Computed values

| crystal | space group | case | theory | remark | result | experimental value |
|---|---|---|---|---|---|---|
| SrYAl4 | F-43m | - | r2SCAN+D3(BJ) | - | volume 21.3 Å³ per atom | - |
| RbCsZnO2 | I4mm | - | DFT-PBEsol | without LO-TO splitting | highest zone-center phonon frequency 761 cm⁻¹ | - |
| tetragonal strontium stannate | - | - | DFT-HSE06 | - | highest zone-centre vibration of the computed cell 785.0 cm⁻¹ | - |
| LaLuV2O8 | I-4m2 | - | DFT-PBEsol | - | lowest optical phonon at the zone centre (negative if imaginary) 73.04 cm⁻¹; mean electronic relative permittivity 4.385; long-wavelength refractive index (mean over directions) 2.094; birefringence (extraordinary less ordinary index) 0.209 | - |
| LaRu | P63/mmc | - | MS-PBEl | - | mean Fermi velocity 6.170 10⁵ m/s | - |
| YPt4CuGa2 | P4/mmm | - | PET-OMAD-S (machine-learned potential) | - | bulk modulus 166 GPa | - |
| TiV4W | F-43m | +1% biaxial strain parallel to (001) | DFT-HSE06 | - | volume 14.1 Å³ per atom | - |
| Ag2Ga2S3Te | C2 | +3% biaxial strain parallel to (001) | DD-RSH-CAM | - | calculated band gap 2.07 eV | - |
| AlInO2 | I4mm | -1% uniaxial strain along [110] | r2SCAN+D4 | - | energy relative to the unstrained cell 1.438 meV/atom; uniaxial stress, positive in tension -2.999 GPa | - |
| NbRu3 | P63/mmc | - | MACE-MPA-0 (machine-learned potential) | - | lowest optical phonon at the zone centre (negative if imaginary) 58.31 cm⁻¹ | - |
| La6MoO12 | R-3 | under an applied pressure of 6 GPa | LAK | - | calculated band gap 2.79 eV | - |
| Hf2ZrSiO8 | I-4 | - | DFT-r2SCAN | - | static dielectric constant 20.0 | - |
| hexagonal antiperovskite Ba3NSb | P63/mmc | - | HISS | - | volume 33.1 Å³ per atom | - |
| MgCu4P2 | P42/mnm | - | DFT-r2SCAN | without LO-TO splitting | highest zone-center phonon frequency 368 cm⁻¹ | - |
| yttrium oxide (Y2O3) | C2/m | - | DFT-PBEsol | - | highest zone-centre vibration of the computed cell 594.3 cm⁻¹ | - |
| Cu3Ag | P-6m2 | - | r2SCAN+rVV10 | - | density of states within about 0.2 eV of the Fermi level 0.297 states/eV per atom; mean Fermi velocity 11.02 10⁵ m/s | - |
| Ti2Ni2Cu2InAl | P-4m2 | - | DFT-PBEsol | without LO-TO splitting | highest zone-center phonon frequency 326 cm⁻¹ | - |
| Ti3Au | P4/mmm | +1% biaxial strain parallel to (001) | HSE12s | - | density of states within about 0.2 eV of the Fermi level 0.584 states/eV per atom; mean Fermi velocity 2.723 10⁵ m/s; energy relative to the unstrained cell 2.349 meV/atom; mean in-plane stress, positive in tension 2.012 GPa | - |
| SnV3C2Ge2 | Pmm2 | - | PBEsol+SOC | - | calculated band gap 0.00 eV | - |
| Ba2LiO2Br | R-3m | - | r2SCAN+D4 | - | static dielectric constant 8.3 | - |
| CuBi2CrO6 | C2/m | - | SOGGA | doubtful | formation energy -1.28 eV per atom | - |
| Sr2Au | I4/mcm | - | PET-MAD-S 1.6 (machine-learned potential) | without LO-TO splitting | highest zone-center phonon frequency 125 cm⁻¹ | - |
| GaAl5N5P | P3m1 | +3% biaxial strain parallel to (0001) | MGGAC | - | density of states within about 0.4 eV of the Fermi level 0.018 states/eV per atom | - |
| ordered Mg0.25Cd0.75S | P3m1 | under uniaxial strain of +3% in the [0001] direction | DFT-r2SCAN | - | static dielectric constant 8.3 | - |
| CdHgZn2S4 | Cm | under an applied pressure of 4 GPa | DFT-r2SCAN | - | volume 21.3 Å³ per atom | - |
| RuAl2 | Fddd | - | HISS | - | calculated smallest direct gap 1.908 eV | - |
| Co3Al2Ge2 | Immm | +0.5% biaxial strain parallel to (100) | DFT-PBEsol | - | lowest optical phonon at the zone centre (negative if imaginary) 107.0 cm⁻¹ | - |
| Al7PAs4Sb2 | R3m | - | r2SCAN0+SOC | - | calculated smallest direct gap 2.180 eV | - |
| lithium orthoniobate (Li3NbO4) | I-42m | - | GAM | - | static dielectric constant 6.9 | Li3NbO4 (I-43m): static permittivity = 15.8 (polycrystal, microwave dielectric measurement) |
| TaAsO5 | P4/nmm | - | DFT-HSE06 | - | volume 12.8 Å³ per atom | - |
| Al2TaC3 | P-3m1 | under biaxial strain of +2% in the (10-10) plane, other dimensions fixed | WC | - | density of states within about 0.2 eV of the Fermi level 0.299 states/eV per atom | - |
| Ba3Lu2O6 | I4/mmm | - | DFT (LDA) | - | hole mass (harmonic mean over directions) 1.695 m_e | - |